Simulation summary

fcc calcium metal (space group Fm-3m) | LDA | volume 38.0 Å³/atom; vs measured: volume 43.63 Å³/atom (299 K, diffraction)
germanium(IV) sulfide (space group P6<sub>3</sub>/mmc) | optB88-vdW (remark: doubtful: it includes the strain energy of another functional's geometry) | energy relative to the I-42d structure 411.3 meV/atom
CaGeNi<sub>4</sub>P<sub>2</sub> (space group P4/mmm) | r²SCAN | density of states within about 0.2 eV of the Fermi level 0.583 states/eV per atom
BaCdLa2O5 (space group Immm) | r2SCAN+D3(BJ)-ATM | volume 16.9 Å³/atom
PbSi<sub>7</sub> (space group Cmm2) | PBEsol | energy of formation 0.24 eV/atom
AuCuSn (space group I4/mmm) | HSE06 | density of states within about 0.2 eV of the Fermi level 0.245 states/eV per atom
Al<sub>2</sub>Cu<sub>2</sub>O<sub>3</sub>S (space group Cm) | r²SCAN | energy of formation -1.75 eV/atom
pyrite-type palladium diselenide | PBEsol+DMFT | calculated band gap 0.00 eV; vs measured: PdSe2 (Pbca): band gap 0.4 eV (thermal gap)